Simulation summary

At the r2SCAN meta-GGA level, La<sub>3</sub>CuGe<sub>2</sub> (Pnma) shows a shear modulus of 35 GPa and a Young's modulus of 88 GPa.

According to r2SCAN meta-GGA, LiBO<sub>2</sub> (I-42d) has a shear modulus of 121 GPa and a Young's modulus of 293 GPa.

At the r2SCAN meta-GGA level, NaLaO2 (I41/amd) shows a shear modulus of 36 GPa and a Young's modulus of 94 GPa.

According to r2SCAN meta-GGA, CaLa<sub>4</sub>Ti<sub>4</sub>O<sub>15</sub> (P-3c1) has a shear modulus of 84 GPa and a Young's modulus of 216 GPa.

At the r2SCAN meta-GGA level, B2 NiGa shows a shear modulus of 50 GPa and a Young's modulus of 138 GPa.

According to r2SCAN+rVV10, PtZrSe<sub>4</sub> (R-3m) has a shear modulus of 20.1 GPa and a Young's modulus of 51.3 GPa.

According to r2SCAN meta-GGA, Y2BiSc3O9 (P63cm) has a shear modulus of 69 GPa and a Young's modulus of 179 GPa.

At the r2SCAN+rVV10 level, AgLuS<sub>2</sub> (R-3m) shows a shear modulus of 20 GPa and a Young's modulus of 55 GPa.

According to GGA-PBEsol, Li<sub>2</sub>Mg<sub>2</sub>In (R3m) has a shear modulus of 18 GPa and a Young's modulus of 46 GPa.

At the r2SCAN meta-GGA level, Dy<sub>3</sub>Sc<sub>2</sub>S<sub>6</sub> (C2/m) shows a shear modulus of 53 GPa and a Young's modulus of 132 GPa.

According to r2SCAN meta-GGA, CaAl<sub>2</sub>ThO<sub>6</sub> (Pmn2<sub>1</sub>) has a shear modulus of 121 GPa and a Young's modulus of 301 GPa.

At the r2SCAN+rVV10 level, Cs2NaSbS4 (C2) shows a shear modulus of 5.9 GPa and a Young's modulus of 15.5 GPa.

According to r2SCAN meta-GGA, DyOs<sub>3</sub>B<sub>2</sub> (P6/mmm) has a shear modulus of 134 GPa and a Young's modulus of 346 GPa.

At the r2SCAN meta-GGA level, chalcopyrite ZnSiAs2 (I-42d) shows a shear modulus of 49 GPa and a Young's modulus of 121 GPa.

According to r2SCAN meta-GGA, Ni<sub>7</sub>Ga<sub>9</sub> (P-3m1) has a shear modulus of 63 GPa and a Young's modulus of 166 GPa.

At the r2SCAN+rVV10 level, LiAgBr<sub>2</sub> (I-42d) shows a shear modulus of 3.6 GPa and a Young's modulus of 10.3 GPa.

According to r2SCAN meta-GGA, UTc<sub>3</sub>C (Pm-3m) has a shear modulus of 123 GPa and a Young's modulus of 319 GPa.

At the r2SCAN meta-GGA level, LiP (P2<sub>1</sub>/c) shows a shear modulus of 29 GPa and a Young's modulus of 70 GPa.

At the r2SCAN meta-GGA level, FeCoGaSi (F-43m) shows a shear modulus of 101 GPa and a Young's modulus of 259 GPa.

According to r2SCAN meta-GGA, YPd<sub>2</sub>In (P6<sub>3</sub>/mmc) has a shear modulus of 34 GPa and a Young's modulus of 91 GPa.

At the r2SCAN meta-GGA level, Li<sub>2</sub>SrSnS<sub>4</sub> (I-42m) shows a shear modulus of 21.8 GPa and a Young's modulus of 55.6 GPa.

According to r2SCAN+rVV10, Cs2HgPdBr6 (I4/mmm) has a shear modulus of 10.1 GPa and a Young's modulus of 25.9 GPa.

According to r2SCAN meta-GGA, La<sub>4</sub>O<sub>5</sub>S (P-3m1) has a shear modulus of 47 GPa and a Young's modulus of 123 GPa.

At the r2SCAN meta-GGA level, Zn<sub>3</sub>In<sub>2</sub>O<sub>6</sub> (R3m) shows a shear modulus of 48 GPa and a Young's modulus of 131 GPa.

At the r2SCAN meta-GGA level, ZrCuGe (Pnma) shows a shear modulus of 79 GPa and a Young's modulus of 200 GPa.

According to r2SCAN meta-GGA, Lu<sub>2</sub>O<sub>3</sub> (Pbcn) has a shear modulus of 81 GPa and a Young's modulus of 211 GPa. In experiments on Lu2O3 (Ia-3), the Young's modulus is 204 GPa (powder, sonic resonance). In experiments on Lu2O3 (Mn2O3 type, Ia-3), the shear modulus is 69.31 GPa (polycrystal, 293 K, 96% dense, resonance).

At the r2SCAN meta-GGA level, ThTaN<sub>3</sub> (Pm-3m) shows a shear modulus of 151 GPa and a Young's modulus of 379 GPa.